How well do first-principles methods describe Hf3Rh5 (Pbam)?

Volume: calculated: BLYP 17.24 Å³/atom; r²SCAN 16.11 Å³/atom; HSE06 16.07 Å³/atom; PBEsol 15.84 Å³/atom; PET-OMAD-S (machine-learned potential) 15.79 Å³/atom | lab: 15.90 Å³/atom (diffraction)